Crystal, Space group, Case, Method, Result, measured
(10-11) trigonal Li1 Sc1 Te2 surface, P-3m1, -, DFT-r2SCAN, surface energy 0.43 J/m^2, -
cubic Cd3 S4 Zn1, P-43m, -, DFT-r2SCAN, V/N 23.8 Å^3/atom, -
hexagonal In1 Pd1 Y1, P-62m, -, DFT-r2SCAN, bulk modulus B0 95 GPa, -
double perovskite barium nickel tungstate, -, -, r2SCAN+U+rVV10, formation enthalpy -2.65 eV atom⁻¹, -
α-Ta5Si3, I4/mcm, -, DFT-r2SCAN, total magnetic moment per atom 0.00 μB/atom, -
rhombohedral Ba2 Ni1 Zn1, R3m, -, r2SCAN+rVV10, V/N 34.6 Å^3/atom, -
rhombohedral C2 Cr1 Ti1, R-3m, -, DFT-r2SCAN, V/N 9.4 Å^3/atom, -
orthorhombic Cs2 Se3, Cmc2₁, -, r2SCAN+rVV10, V/N 37.1 Å^3/atom, volume 37.86 Å³/atom (diffraction)
Th2Ir5B4, Fmmm, -, DFT-r2SCAN, bulk modulus B0 241 GPa, -
monoclinic Bi1 Ca1 Se4 Y1, P2/m, -, r2SCAN+rVV10, total magnetic moment per atom 0.00 μB/atom, -
tetragonal BaSe₃ (barium triselenide), P-42₁m, -, DFT-HSE06, calculated smallest direct gap 1.99 eV; calculated E_gap with SO coupling 1.84 eV, "smallest direct gap 1.7 eV (powder, optical absorption edge), band gap 1.6 eV (powder, optical absorption edge)"
Mg2Ir5GeB2, P4/mbm, "neutral Mg vacancy, Mg-rich", DFT-r2SCAN, defect formation energy 2.55 eV, -